{"formula": "V5MoMn4", "sg": "P4/mmm", "case": "(101) facet, 5.6-Å-thick slab", "xc": "HSE06 hybrid DFT", "work function φ [eV]": 4.01}
{"formula": "Ca2Mg3Ag", "sg": "P6_3/mmc", "case": "(10-10) facet, 15.8-Å-thick slab", "xc": "DFT-LDA", "remark": "doubtful: it includes the strain energy of another functional's geometry", "γ_surf [J m⁻²]": 0.75}
{"formula": "Y4SnC2Bi", "sg": "P-6m2", "xc": "DFT-LDA", "remark": "doubtful: it includes the strain energy of another functional's geometry", "E_f [eV per atom]": -0.61}
{"formula": "AgRa2ReS5O", "sg": "I4mm", "xc": "SCAN", "remark": "doubtful: it includes the strain energy of another functional's geometry", "ΔH_mix relative to AgRa2ReO6 (Fm-3m) and AgRa2ReS6 (Fm-3m) [meV atom⁻¹]": -15.80}
{"formula": "IrPt5Pd4Si5", "sg": "C2", "case": "far pair", "xc": "r2SCAN meta-GGA", "a [angstrom]": 5.687, "lattice parameter b [angstrom]": 28.27, "unit cell dimension c [angstrom]": 5.689, "closest separation of the Ir atom pair [angstrom]": 5.664}
{"formula": "LiO", "sg": "Pnma", "xc": "HSE06 hybrid DFT", "average volume per atom [A^3/atom]": 8.1, "observed": "LiO (P63/mmc): volume = 8.37 Å³/atom (diffraction)"}
{"formula": "BaSrGe3", "sg": "Cmcm", "case": "(001) facet, 10.5-Å-thick slab", "xc": "HISS", "calculated E_g [eV]": 0.00}
{"formula": "CdClI", "sg": "P2_1/m", "case": "isolated sheet, 1-layer", "xc": "DFT-LDA", "remark": "doubtful: it includes the strain energy of another functional's geometry", "E_f [eV per atom]": -1.01}
{"formula": "Sr2NbO4", "sg": "I4/mmm", "case": "(100) facet, 8.0-Å-thick slab", "xc": "HSEsol", "DOS within ~0.2 eV of E_F [states/eV per atom]": 0.220}
{"formula": "TiMoS2Se2", "sg": "Pm", "case": "neutral S vacancy (site 2 of 4), 24-atom cell, from the pure elements", "xc": "rVV10", "formation enthalpy [eV]": 3.48}
{"formula": "HgTlCl", "sg": "P4/nmm", "case": "(100) facet, 10.9-Å-thick slab", "xc": "WC", "remark": "doubtful: it includes the strain energy of another functional's geometry", "γ_surf [J m⁻²]": 0.22}
{"formula": "In3Ga3B2As8", "sg": "Pm", "case": "Al-on-In substitution (AlIn) (site 2 of 3), site fraction 1/6", "xc": "r2SCAN meta-GGA", "a [angstrom]": 6.916, "lattice parameter b [angstrom]": 3.934, "unit cell dimension c [angstrom]": 13.07, "⟨d⟩ from the doped site to its 4 NNs [angstrom]": 2.456, "relative change in mean atomic volume [%]": -1.501}